{"compound": "monoclinic AuSrO2", "space_group": "C2/m", "method": "PBEsol", "remark": "without LO-TO splitting", "highest zone-center phonon [cm-1]": 581}
{"compound": "monoclinic La2C2N4IBr", "space_group": "Pm", "method": "r2SCAN", "mean distance from Br to its 16 nearest neighbours [Å]": 3.450, "mean distance from I to its 16 nearest neighbours [Å]": 3.460}
{"compound": "zinc-blende ZnSe", "space_group": "F-43m", "system": "+1.5% uniaxial strain along [110]", "method": "r2SCAN", "volume [Å³/atom]": 22.9, "expt.": "unstrained ZnSe (F-43m): volume = 22.55 Å³/atom (diffraction)"}
{"compound": "Ga3BP4", "space_group": "P-4m2", "system": "+0.75% biaxial strain in the (001) plane", "method": "OFR2", "theoretical smallest direct gap [eV]": 0.812}
{"compound": "Cu2B2SSe3", "space_group": "C2", "method": "r2SCAN+D3(BJ)", "mean electronic relative permittivity": 8.607, "long-wavelength refractive index (mean over directions)": 2.934}
{"compound": "hexagonal Ga3AlAg6La2", "space_group": "P-6m2", "method": "vdW-DF3-opt1", "density of states within about 0.4 eV of the Fermi level [states/eV per atom]": 0.587}
{"compound": "tetragonal Co2BaB2", "space_group": "I4/mmm", "method": "MACE-MPA-0 (machine-learned potential)", "formation energy [eV/atom]": -0.23}
{"compound": "trigonal SnZrHfSe6", "space_group": "P312", "method": "PET-OMat-S+D3(BJ) (machine-learned potential)", "bulk modulus [GPa]": 38}
{"compound": "cotunnite-type CaF2", "method": "r2SCAN+D3(BJ)-ATM", "remark": "doubtful: it includes the strain energy of another functional's geometry", "formation energy [eV/atom]": -4.25, "expt.": "CaF2 (fluorite, Fm-3m): formation enthalpy = -4.2425 eV/atom (298.15 K)"}
{"compound": "orthorhombic CuCa2O3", "space_group": "Immm", "system": "+1.5% [001] uniaxial strain", "method": "LDA", "density of states within about 0.2 eV of the Fermi level [states/eV per atom]": 0.124}
{"compound": "Zr2MoAu", "space_group": "Fm-3m", "method": "HSE06", "lowest optical phonon at the zone centre (negative if imaginary) [cm⁻¹]": 126.9}
{"compound": "orthorhombic Al3RhIr2", "space_group": "Cmmm", "method": "LDA", "density of states within about 0.2 eV of the Fermi level [states/eV per atom]": 0.343}
{"compound": "orthorhombic Lu2S3", "space_group": "Fddd", "method": "PBEsol", "remark": "without LO-TO splitting", "highest zone-center phonon [cm-1]": 328, "expt.": "Lu2S3 (R-3c): highest zone-centre phonon = 312 cm⁻¹ (doped, highest Raman peak)"}
{"compound": "rhombohedral HfCdN2", "space_group": "R-3m", "system": "(0001) biaxial strain, ε = -0.8%", "method": "SCAN+rVV10", "volume [Å³/atom]": 12.4}
{"compound": "rhombohedral NbSe2H", "space_group": "R3m", "method": "rVV10", "volume [Å³/atom]": 17.4}
{"compound": "trigonal WNbCrN3", "space_group": "P3m1", "method": "PBEsol", "remark": "not the ground state; doubtful", "elastic constant C33 [GPa]": 789.0, "elastic constant C44 [GPa]": 140.1, "Poisson's ratio (Hill average)": 0.268, "longitudinal speed of sound in a polycrystal [km/s]": 7.620, "transverse speed of sound in a polycrystal [km/s]": 4.288, "elastic Debye temperature [K]": 668.2}